According to optB86b-vdW, a 2D sheet of ordered In0.5Ga0.5Se (P3m1) (1-layer) (remark: doubtful: it includes the strain energy of another functional's geometry) has an E_f of -0.4 eV per atom.

At the PBEsol level, Zn6Te3S2Se (P-4m2) shows a volume per atom of 24 Å³/atom.

Experiment gives SrS (Fm-3m) a volume of 27.26 Å³/atom (diffraction). At the LDA level, rock-salt strontium sulfide shows a volume per atom of 26 Å³/atom.

According to BLYP, AgCu2Sn(001) (Cmcm) (8.8 Å slab) (remark: doubtful: it includes the strain energy of another functional's geometry) has a γ_surf of 0.3 J/m^2.

At the HSE06 level, YSc4N5(100) (C2/m) (14.1 Å slab) shows a theoretical direct gap E_g,dir of 1.206 eV.

At the PET-OMat-S+D3(BJ) (machine-learned potential) level, Bi at the S position in HfSSe (P3m1) (doped at 1 in 9, biaxially strained by +1.5% in the (0001) plane) shows a substitution energy of 3.5 eV.

At the PBE+D3 level, a neutral Ga antisite on the In site (site 1 of 2) in In2GaAlO6 (R3) (supercell size: 40 atoms, reference: pure elements) (remark: doubtful: it includes the strain energy of another functional's geometry) shows an E_f of -0.4 eV.

At the PBE+U level, a neutral Mn antisite on the Se site in manganese selenide (R-3m) (periodic cell with 28 atoms) shows a total spin moment per cell of 3 μ_B and a largest local magnetic moment (spin contribution) of 4.523 μ_B.

According to LAK, BaCaH4Ge2O8 (I-4) has a m_e* of 0.41 m0.

At the PBEsol level, Si substituting for P (site 1 of 5) in Ga3Al3P5As (P3m1) (5% Si) (remark: doubtful: the moment doesn't fit the electron count, so bands are partly filled on this k-mesh) shows a total spin moment per cell of 0.540 μ_B and a largest local magnetic moment (spin contribution) of 0.061 μ_B.

According to PBE, a neutral Ir antisite on the Ti site in TiIrO4 (Cmmm) (supercell size: 24 atoms, reference: pure elements) (remark: doubtful: it includes the strain energy of another functional's geometry) has an E_f of 6.3 eV.

At the WC level, Al5As2PSb2 (C2) shows a hole effective mass (harmonic mean over directions) of 0.242 m0.

At the PBEsol level, ordered Cd0.5Zn0.5S(11-20) (R3m) (5.9 Å slab) shows an electron affinity of 3.9 eV.

According to PBEsol, a neutral Ge monovacancy (site 3 of 3) in SiGe5 (I-4m2) (Ge-rich case, periodic cell with 30 atoms) has an E_f of 2.9 eV.

According to PBE, In2GaAsSb2 (P3m1) has a bulk modulus B_0 of 43 GPa.

According to MACE-MPA-0 (machine-learned potential), HfTiGeSi3 (C2) has a bulk modulus B_0 of 149 GPa.